DFT results

At the DFT-PBE level, L12 TaCo3 shows a D(E) averaged from about 0.2 eV below to about 0.2 eV above EF of 0.983 states/eV per atom and an average Fermi velocity of 2.504 10⁵ m/s.
According to PET-OMAD-S (machine-learned potential), SnPbS2 in #123 (remark: doubtful: the cell and its end members may not have kept one structure) has a mixing energy relative to PbS and SnS in the Fm-3m structure of 3.717 meV/atom.
At the DFT (LDA) level, neutral C_i in MoSi3C4 in #156 (supercell size: 32 atoms) shows a D(E) averaged from about 0.4 eV below to about 0.4 eV above EF of 0.243 states/eV per atom.
According to DFT-PBEsol, Te in #5 has a volume per atom of 32 Å³ per atom. Experimentally, Te (P3121) has a volume of 34.00 Å³/atom (diffraction).
According to DFT-PBE, Zn_Ga (site 2 of 3) in In3Ga3As5Sb in #6 (1 out of 6) has a unit cell dimension a of 7.414 Å, a b-axis length of 4.262 Å, a c-axis length of 10.47 Å, a mean distance between the dopant and its 4 nearest neighbours of 2.514 Å and a relative change in mean atomic volume of -0.464 %.
According to PET-OMat-S (machine-learned potential), ordered Si0.5Sn0.125Ge0.375 in #215 has a B0 of 66 GPa.
At the MACE-MPA-0 (machine-learned potential) level, Cd6S5Se in #8 shows a B0 of 49 GPa.
According to DFT-PBEsol, the (100) Li4NiPdAs4 surface in #12 (6.3 Å slab) has a D(E) averaged from about 0.2 eV below to about 0.2 eV above EF of 0.206 states/eV per atom.